With RPBE, we obtain for orthorhombic perovskite terbium orthoferrite (remark: of the electrons alone, at long wavelengths) a refractive index of 3.14 and a birefringence of 0.150.
With r2SCAN+D3, we obtain for tetragonal spinel lithium zinc niobate (remark: of the electrons alone, at long wavelengths) a refractive index of 2.06 and a birefringence of 0.0431.
In the lab, NiO (Fm-3m) shows a refractive index of 2.27 (bunsenite, rock-salt, at 671 nm) and a size of the birefringence of 0.003 (at 590 nm, thin layer, single antiferromagnetic domain below Néel temperature, optic axis [111], approximate). With r2SCAN+U with independent particles and r2SCAN+U's gap, at long wavelengths, we obtain for nickel(II) oxide (Fm-3m, no. 225) (DFT+U geometry obtained with the r2SCAN functional) a refractive index of 2.31 and a birefringence of 0.00180.
In the lab, ZnS (phase not stated) shows a refractive index of 2.356 (Ag-activated). In the lab, ZnS (wurtzite, P63mc) shows a size of the birefringence of 0.004 (single crystal, at 1400 nm). With revPBE+D3, we obtain for 2H-zinc sulphide (remark: of the electrons alone, at long wavelengths) a refractive index of 2.40 and a birefringence of 0.0284.
Calculations on double perovskite barium magnesium tungstate with DFT-r2SCAN (remark: of the electrons alone, at long wavelengths) yield a refractive index of 2.05.
Calculations on BaNd2Ti3O10 (P21/m) with B3LYP (remark: it relaxed far from the starting structure; of the electrons alone, at long wavelengths) yield a refractive index of 2.12 and a birefringence of 0.0720.
When FeS2 (Pa-3) is measured, the refractive index is 3.07. Calculations on pyrite FeS2 (Pa-3) with HSEsol (remark: of the electrons alone, at long wavelengths) yield a refractive index of 3.19 and a birefringence of 0.000.
With r2SCAN with independent particles and HSE06's gap, at long wavelengths, we obtain for MgGa2S4 (C2/c) (on the r2SCAN structure) a refractive index of 2.28 and a birefringence of 0.0556.
Experimentally, LiH (Fm-3m) has a refractive index of 1.9847 (at 589.2 nm, 298 K, prism refraction). With HSE06+D3, we obtain for rock-salt lithium hydride (remark: of the electrons alone, at long wavelengths) a refractive index of 2.03 and a birefringence of 0.000.
Calculations on Nb2Mn4O9 (P-3c1, no. 165) with PBE+D3 (remark: D3 may have made this false; of the electrons alone, at long wavelengths) yield a refractive index of 2.76 and a birefringence of 0.190.
As measured, CaCO3 (Pnma) has a refractive index of 1.63 (aragonite, at 589 nm, single value) and a size of the birefringence of 0.156 (aragonite, at 589 nm). Calculations on aragonite CaCO3 (Pnma) with revPBE (remark: of the electrons alone, at long wavelengths) yield a refractive index of 1.67 and a birefringence of 0.172.
Experiment gives CdIn2S4 (Fd-3m) a refractive index of 2.55. Calculations on cadmoindite (cadmium indium sulfide) with revPBE+D3 (remark: of the electrons alone, at long wavelengths) yield a refractive index of 2.63 and a birefringence of 0.000.